Calculated properties

- ordered Mo₀.₅W₀.₅Ge₂ in Cmmm: HSE06 volume 14.9 Å³/atom
- Ba₃In₂O₆ in I4/mmm, (110) biaxial strain, ε = -2%: r²SCAN lowest optical phonon at the zone centre (negative if imaginary) 58.67 cm⁻¹, mean electronic relative permittivity 4.271, long-wavelength refractive index (mean over directions) 2.067
- AlAsGeSe in P3m1: rVV10 lowest optical phonon at the zone centre (negative if imaginary) 59.02 cm⁻¹
- CuIn4Sb in C2/m: GGA-PBEsol volume 23.9 Å³/atom
- Ra₄S₃O in C2/m: DD-PBE0 calculated smallest direct gap 3.386 eV
- TiIrGa₅ in P4/mmm: r2SCAN+SOC density of states within about 0.2 eV of the Fermi level 0.433 states/eV per atom
- LiNO₂ in Imm2: HSE06 calculated band gap 4.12 eV
- Mg₂LaBiO₆ in R3̄: SevenNet-l3i5 (machine-learned potential) lowest optical phonon at the zone centre (negative if imaginary) 79.64 cm⁻¹
- Sr4BaS5 in I4/mmm: r²SCAN density 3.737 g/cm³, mean distance to the nearest neighbour 3.013 Å, lattice constant a 4.338 Å, lattice constant c 30.60 Å, mean distance from the Ba site to its 6 nearest neighbours 3.099 Å
- TaMoIrPt in Pmmm: r²SCAN electron-phonon coupling constant λ 0.314, electrons' mean free path at 300 K 12.11 nm
- BaZrO₃ (barium zirconium oxide) in I4/mcm: rVV10 calculated band gap 3.19 eV; vs lab value: BaZrO3 (perovskite, Pm-3m): band gap = 5.0 eV (powder, optical spectroscopy)
- NaAg2AlF6 in R-3: HSE06 calculated band gap 4.42 eV
- BeHg2S3 in Imm2: r²SCAN density 6.550 g/cm³, mean distance to the nearest neighbour 2.260 Å, lattice constant a 3.842 Å, lattice constant b 11.73 Å, lattice constant c 5.700 Å, mean distance from the Be site to its 4 nearest neighbours 2.153 Å
- AlSiP in R3m: LDA (remark: doubtful: it includes the strain energy of another functional's geometry) energy of formation -0.35 eV/atom
- SrPbHgO₂ICl in Cm: GGA-PBEsol bulk modulus 29 GPa
- AlAuOSe in Cmme: rev-vdW-DF2 density of states within about 0.2 eV of the Fermi level 0.168 states/eV per atom
- KMgZnBO3Cl2 in R3: DD-RSH-CAM calculated band gap 8.91 eV
- PdPtH₆ in R3̄, (101̄0) biaxial strain, ε = +0.8%: r²SCAN lowest optical phonon at the zone centre (negative if imaginary) 127.0 cm⁻¹
- Sc6Al2CN in Fm-3m, +1.2% uniaxial strain along [111]: rev-vdW-DF2 calculated band gap 0.00 eV
- Zr₂TaC₂N in I4/mmm: HSE06 density of states within about 0.2 eV of the Fermi level 0.215 states/eV per atom
- MoSi2-type Ti₂Pd, (110) biaxial strain, ε = +1.5%: GGA-PBEsol density of states within about 0.2 eV of the Fermi level 0.644 states/eV per atom, mean Fermi velocity 4.049 10⁵ m/s, energy relative to the unstrained cell 5.265 meV/atom, mean in-plane stress, positive in tension 3.464 GPa
- HfAg₂Au in I4/mmm: r²SCAN (remark: without LO-TO splitting) top optical phonon 164 cm-1
- ordered Cd₀.₂₅Hg₀.₇₅O in Pm3̄m: PET-OMAD-S (machine-learned potential) (remark: doubtful: the cell and its end members may not have kept one structure) energy of mixing from CdO and HgO in the Fm-3m structure 4.634 meV/atom
- Pd₃Au in I4/mmm: r²SCAN lattice constant a 3.963 Å, lattice constant c 7.921 Å, density 13.78 g/cm³, mean distance to the nearest neighbour 2.801 Å, shortest distance from Au to its first shell of neighbours 2.801 Å, longest distance from Au to its first shell of neighbours 2.802 Å